Simulation summary

rock-salt EuSe / optB88-vdW / elastic stiffness coefficient c33 127 GPa / elastic stiffness coefficient c44 22.4 GPa / elastic stiffness coefficient c66 22.4 GPa; vs observed: C44 = 22.8 GPa (NaCl type, single crystal)
HgCdSBr (No. 65) / OFR2 / lattice parameter a 9.499 angstrom / cell length b 16.563 angstrom / c-axis lattice parameter 5.431 angstrom
AuSe (C2/m) / PET-OMATPES (a learned potential that was trained on r2SCAN), at its own relaxed structure and not DFT's / formation energy from the elements -0.13 eV per atom; vs observed: formation enthalpy = -3.9 kJ/mol (β, 298 K)
α-P4S3 (No. 62) / hybrid DFT (HSE06) / theoretical direct band gap 3.78 eV
K2Mg(CO3)2 (No. 166) / HSEsol / elastic stiffness coefficient c33 61.3 GPa / elastic stiffness coefficient c44 11.7 GPa / elastic stiffness coefficient c66 61.6 GPa
AgBiP2Se6 (R-3) / hybrid DFT (HSE06) / lattice parameter a 6.715 angstrom / c-axis lattice parameter 44.614 angstrom; vs observed: a = 6.644, c = 39.636 Å (powder X-ray diffraction)
kesterite Cu2ZnGeS4 (No. 82) / B3LYP / theoretical VBM–CBM gap 2.03 eV; vs observed: band gap = 2.25 eV (single crystal, spectroscopic ellipsometry at room temperature)
Ag7PbP3S12 (No. 14) / r2SCAN0 (remark: it relaxed far from the starting structure) / formation energy from the elements -0.38 eV per atom
SmAlO3 (Pnma) / B3LYP / εs 19.6; vs observed: static permittivity = 19
rock-salt PbTe (Fm-3m) / RPBE / elastic stiffness coefficient c33 90.1 GPa / elastic stiffness coefficient c44 13.7 GPa / elastic stiffness coefficient c66 13.7 GPa; vs observed: C44 = 13.43 GPa (rock salt, 300 K)
2H-SnS2 (P-3m1) / DFT-PBEsol (remark: the highest of several in any direction) / long-wavelength LO phonon frequency ωLO 351 cm^-1
rock-salt BaS (Fm-3m) / hybrid DFT (HSE06) (remark: of the electrons alone, at long wavelengths) / n 2.07 / optical birefringence 0.000; vs observed: refractive index = 2.155 (at 589 nm, 298 K)